Ag1 Cs1 La2 S4 (#63) | r²SCAN+rVV10 | V/N 28.1 Å^3/atom
Co1 Ge1 Zr2 (#31) | r²SCAN | V/N 17.9 Å^3/atom
TmMoO4 (C2/c) | r²SCAN+U | V/N 11.7 Å^3/atom
V6WCr2 (P-1) | r²SCAN | V/N 13.3 Å^3/atom
Mg1 Rb2 Sb2 Tl1 (#72) | r²SCAN+rVV10 | V/N 35.7 Å^3/atom
Li2 N4 Pa1 U1 (#119) | r²SCAN | V/N 13.6 Å^3/atom
Ge1 Pd1 Te4 (#36) | r²SCAN+rVV10 | V/N 28.4 Å^3/atom
Ga1 Sb1 Sr3 (#12) | r²SCAN+rVV10 | V/N 36.0 Å^3/atom
NbFe5 (F-43m) | r²SCAN | V/N 12.9 Å^3/atom
Au1 Nb1 Ti1 (#129) | r²SCAN | V/N 17.2 Å^3/atom
Ga1 O6 Sn1 Ta1 (#163) | r²SCAN | V/N 11.1 Å^3/atom
Cs1 Rh1 S3 Ti1 (#11) | r²SCAN | V/N 23.4 Å^3/atom
Br12 Cs3 Pu4 (#71) | r²SCAN+rVV10 | V/N 40.2 Å^3/atom
Hg1 I2 Sn1 (#160) | r²SCAN+rVV10 | V/N 40.1 Å^3/atom
I6 Mg2 Mn1 (#162) | r²SCAN+U+rVV10 | V/N 34.2 Å^3/atom
Eu1 Fr1 O8 W2 (#15) | r²SCAN+U | V/N 14.3 Å^3/atom
C12H11FO4S (P-1) | r²SCAN+rVV10 | V/N 10.2 Å^3/atom
B2 Ir5 Mg2 Nb1 (#127) | r²SCAN | V/N 13.6 Å^3/atom
Au1 Si1 Th1 (#187) | r²SCAN | V/N 22.3 Å^3/atom [measured: volume = 21.81 Å³/atom (diffraction)]
Rb3 Te6 Ti1 U2 (#12) | r²SCAN+rVV10 | V/N 36.4 Å^3/atom
C2 Cs2 O6 Sr1 (#166) | r²SCAN | V/N 17.4 Å^3/atom
Mg1 Pd1 Pt4 (#11) | r²SCAN | V/N 15.2 Å^3/atom
Ag1 Br6 Cs1 La1 (#5) | r²SCAN+rVV10 | V/N 39.7 Å^3/atom
Ca3 Ge4 Pd7 (#12) | r²SCAN | V/N 17.9 Å^3/atom
Hf2 In2 N1 Ti4 (#139) | r²SCAN | V/N 17.4 Å^3/atom
Ca5 Rh1 (#62) | r²SCAN | V/N 34.4 Å^3/atom
RbNaHfS3 (C2/c) | r²SCAN+rVV10 | V/N 26.5 Å^3/atom
ZnZr2F11 (C2/c) | r²SCAN | V/N 13.6 Å^3/atom
Ba1 Cr2 Fe1 O8 (#12) | r²SCAN+U | V/N 15.2 Å^3/atom
Mo1 Pt1 Ru1 W1 (#47) | r²SCAN | V/N 14.9 Å^3/atom
Sr2PtZn (P21/m) | r²SCAN | V/N 28.6 Å^3/atom
At1 Cl2 Cs1 Cu2 (#11) | r²SCAN+rVV10 | V/N 28.1 Å^3/atom